First-principles data

According to PBEsol, monoclinic VW3Ge2Si6 (No. 8) (-1% isotropic strain within the (100) plane) has a longest distance from Ge to its first shell of neighbours of 2.676 Å and a strain normal to the (100) plane of 0.423 %.
According to r2SCAN, tetragonal Ga3As2Sb (No. 119) has a formation energy of -0.35 eV/atom.
At the PBEsol level, trigonal Pb2PH (No. 156) shows a formation energy of 0.23 eV/atom.
According to MACE-MPA-0 (machine-learned potential), trigonal ZrTi2N3 (No. 164) has a volume of 10.5 Å³/atom.
According to GFN1-xTB (tight binding), monoclinic Al12As9SbP2 (No. 6) has a volume of 21.8 Å³/atom.
At the PET-OMAD-S (machine-learned potential) level, monoclinic Ta3Mo4 (No. 12) shows a shear modulus (Hill average) of 79.88 GPa, a Young's modulus (Hill average) of 214.5 GPa, a Poisson's ratio (Hill average) of 0.343, a longitudinal speed of sound in a polycrystal of 4.961 km/s, a transverse speed of sound in a polycrystal of 2.427 km/s and an elastic Debye temperature of 320.7 K.
At the rev-vdW-DF2 level, trigonal Sn2S3Se (No. 156) shows a density of 4.795 g/cm³, a mean distance to the nearest neighbour of 2.625 Å, a lattice constant a of 3.731 Å, a lattice constant c of 11.85 Å and a mean distance from the Sn site to its 6 nearest neighbours of 2.633 Å.
According to PBEsol, orthorhombic bismuth fluoride (No. 62) ((001) in-plane biaxial strain of +2%, no out-of-plane cell relaxation) has an energy relative to the unstrained cell of 4.656 meV/atom and a mean in-plane stress, positive in tension of 3.216 GPa.
At the PBEsol level, trigonal Co2AuCu3Sn6 (No. 149) (+3.6% strain along [11-20], no Poisson relaxation) shows a mean distance to the nearest neighbour of 2.577 Å, a shortest distance from Co to its first shell of neighbours of 2.564 Å and a longest distance from Co to its first shell of neighbours of 2.667 Å.
According to SevenNet-l3i5 (machine-learned potential), monoclinic Ni4SiGe3 (No. 6) (-2.25% isotropic strain within the (010) plane) has an energy relative to the unstrained cell of 4.667 meV/atom and a mean in-plane stress, positive in tension of -2.638 GPa.
According to GFN1-xTB (tight binding), rhombohedral GeSi9 (No. 160) has a calculated band gap of 0.51 eV.
At the PBE+U level, monoclinic Na2Cr2Al2O7 (No. 9) shows a volume of 13.8 Å³/atom.
According to LDA, AlIn2Ga3N6 (Cm) (+1.5% uniaxial strain along [100], other dimensions held) has a hole mass (harmonic mean over directions) of 0.369 m_e, an energy relative to the unstrained cell of 2.537 meV/atom and a uniaxial stress, positive in tension of 4.366 GPa.
At the r2SCAN level, A15 Cr3Ir shows a lattice constant a of 4.605 Å, a density of 11.84 g/cm³, a mean distance to the nearest neighbour of 2.371 Å, a shortest distance from Cr to its first shell of neighbours of 2.303 Å and a longest distance from Cr to its first shell of neighbours of 2.820 Å. Measurements on it find a = 4.681 Å (298 K, powder X-ray diffractometry).
At the PBEsol level, LaPd5 (P6/mmm) shows a density of 10.36 g/cm³, a mean distance to the nearest neighbour of 2.731 Å, a lattice constant a of 5.299 Å, a lattice constant c of 4.425 Å and a mean distance from the La site to its 18 nearest neighbours of 3.321 Å. In the lab, it shows a = 5.3, c = 4.431 Å (diffraction).
At the PBE level, LiZnBiS4 (I-4) (at 0.5 GPa) shows a bulk modulus of 22 GPa.
At the HSE06 level, trigonal ZrSi3C4 (No. 156) shows a calculated band gap of 1.10 eV.
According to r2SCAN, orthorhombic CsGeI2Br (No. 47) (+1% isotropic strain within the (001) plane) has a hole mass (harmonic mean over directions) of 0.351 m_e, an energy relative to the unstrained cell of 0.983 meV/atom and a mean in-plane stress, positive in tension of 0.418 GPa.
According to LDA, an ultrathin sheet of molybdenum ditelluride has a mean in-plane Young's modulus of the sheet of 89.44 N/m.
According to PBE, rhombohedral HgZnTe2 (No. 160) ((11-20) in-plane biaxial strain of +3.6%, no out-of-plane cell relaxation) has a mean distance to the nearest neighbour of 2.794 Å, a shortest distance from Hg to its first shell of neighbours of 2.894 Å and a longest distance from Hg to its first shell of neighbours of 2.940 Å.
According to r2SCAN, HfZrN2 (P4/mmm) has a lattice constant a of 3.216 Å, a lattice constant c of 4.553 Å, a density of 10.50 g/cm³ and a mean distance to the nearest neighbour of 2.274 Å.
At the PBEsol level, NaLiGa2Te4 (P-421m) (remark: doubtful) shows a volume of 31.1 Å³/atom.
At the PET-MAD-S 1.6 (machine-learned potential) level, hexagonal HgZnSe2 (No. 186) shows an elastic constant C44 of 16.82 GPa, a Poisson's ratio (Hill average) of 0.335, a longitudinal speed of sound in a polycrystal of 3.394 km/s, a transverse speed of sound in a polycrystal of 1.690 km/s and an elastic Debye temperature of 190.4 K.
At the PBEsol level, monoclinic Au3CuIn4 (No. 10) shows a volume of 21.0 Å³/atom.
According to PBE, zincblende SiGe has a bulk modulus of 75 GPa.
At the PBE+D3(BJ) level, trigonal Bi5SbS6 (No. 156) shows a density of 7.116 g/cm³, a mean distance to the nearest neighbour of 2.815 Å, a lattice constant a of 4.089 Å, a lattice constant c of 21.90 Å and a mean distance from the S site to its first shell of neighbours of 2.911 Å.
At the BLYP level, tetragonal NaAuRe2O8 (No. 82) (at 3 gigapascals) shows a mean electron effective mass of 0.77 m_e.
According to r2SCAN+rVV10, tetragonal LaOBiS2 (uniaxial strain ∥ [110]: +1.5%) has a volume of 22.9 Å³/atom.
At the MACE-MPA-0 (machine-learned potential) level, cubic NiNbMo2 (No. 225) shows a volume of 15.0 Å³/atom.
According to PBE, cubic PdCuNiSn (No. 216) has a calculated band gap of 0.00 eV.
According to PBEsol, monoclinic PbSi5 (No. 12) has a volume of 22.7 Å³/atom.
At the LDA+U level, monoclinic Li3SbNi2O6 (No. 12) (C2/m-ordered, unlike-pair fraction 56%) shows a net magnetic moment of 0.33 μB/atom.